crystal & symmetry & case & method & remark & result & lab value \\
\hline
Rb-Fe-Bi compound Rb$_4$FeBi$_2$ & P6$_3$/mmc, No. 194 & - & DFT-PBE & - & maximum local spin moment 3.120 μ_B & - \\
Ni$_3$SO$_6$ & R3, No. 146 & - & r2SCAN+rVV10 & not the ground state & maximum local spin moment 1.635 μ_B & - \\
VBrCl & Cm & - & PBE+D3(BJ) & - & maximum local spin moment 2.324 μ_B & - \\
InCrO3 & Pna21 & spins ferromagnetic & TPSS & - & maximum local spin moment 2.774 μ_B & InCrO3 (Pnma): ordered moment 2.5 μB (for Cr, 1.5 K, neutron powder diffraction) \\
Ba-Mg-Fe-Sn compound Ba$_2$MgFe$_4$Sn$_4$ & Cmcm, No. 63 & - & DFT-PBE & - & maximum local spin moment 2.440 μ_B & - \\
V-Fe-Zn compound V$_2$FeZn$_3$ & P6$_3$/mmc, No. 194 & - & DFT-PBE & - & maximum local spin moment 1.900 μ_B & - \\
Li$_3$MnFe$_2$O$_6$ (lithium manganese iron oxide) & C2/m, No. 12 & - & DFT-r2SCAN & - & maximum local spin moment 4.070 μ_B & - \\
TiVO$_4$ (titanium vanadium oxide) & P2$_1$/m, No. 11 & uniaxial [010] strain of -2% & DFT-PBEsol & - & maximum local spin moment 0.649 μ_B; energy relative to the unstrained structure 1.596 meV/atom; uniaxial stress (tension positive) -1.465 GPa & - \\
Ba$_4$MoMn$_3$O$_{12}$ (barium molybdenum manganese oxide) & Im$\bar{3}$m, No. 229 & - & PBE+U & - & maximum local spin moment 3.820 μ_B & - \\
MgFeClBr$_3$ & - & atomically thin sheet, ΔL/L$_0$ = +4% along the in-plane direction orthogonal to a shortest lattice vector, other dimensions clamped & HSEsol & - & maximum local spin moment 3.624 μ_B & - \\
fluorite PrO2 & Fm-3m & at 8 GPa & HSE03 & - & maximum local spin moment 1.236 μ_B & PrO2 (Fm-3m) at ambient pressure: ordered moment 0.6 μB (for Pr, low temperature, approximate value) \\
Li2Fe3SbO8 & Cc & - & PBE+U & - & maximum local spin moment 4.290 μ_B & - \\
GdTiO$_2$S & P4/mmm, No. 123 & - & DFT-PBE & - & maximum local spin moment 6.588 μ_B & - \\
NaCrSn$_2$O$_6$ (sodium chromium tin oxide) & C2/c, No. 15 & - & PBE+U & - & maximum local spin moment 2.970 μ_B & - \\
CoBi2GeO6 & R3 & -2.25% biaxial strain in the (0001) plane & LDA+U & - & maximum local spin moment 2.587 μ_B & - \\
CuCo$_2$P$_2$I$_2$ & F$\bar{4}$3m, No. 216 & - & DFT-PBE & - & maximum local spin moment 0.412 μ_B & - \\
NiBr$_2$ (nickelous bromide) & R$\bar{3}$m, No. 166 & - & DFT-r2SCAN & - & maximum local spin moment 1.542 μ_B & ordered moment 2 μB (for Ni) \\
Cs$_3$CrF$_6$ (cesium chromium fluoride) & Fm$\bar{3}$m, No. 225 & - & PBE+U & - & maximum local spin moment 2.920 μ_B & - \\
FeNiO$_3$ (iron nickel oxide) & R$\bar{3}$, No. 148 & +2% isotropic strain within the (10$\bar{1}$0) plane & DFT-PBE & - & maximum local spin moment 2.874 μ_B; mean in-plane stress (negative in compression) 2.179 GPa & - \\
Li$_2$Ni$_3$F$_8$ (lithium nickel fluoride) & R$\bar{3}$m, No. 166 & - & rev-vdW-DF2 & - & maximum local spin moment 1.657 μ_B & - \\
CrOI & - & sheet & DFT-HSE06 & not the ground state & maximum local spin moment 2.945 μ_B & - \\
NiClI & - & atomically thin sheet, under an in-plane biaxial strain of -1.2% & DFT-HSE06 & doubtful & maximum local spin moment 1.522 μ_B & - \\
CdMn2O4 & Fddd & - & DFT-r2SCAN & - & maximum local spin moment 3.730 μ_B & - \\
Ni$_2$S$_3$O$_9$ & P6$_3$/m, No. 176 & - & DFT-r2SCAN & - & maximum local spin moment 1.580 μ_B & - \\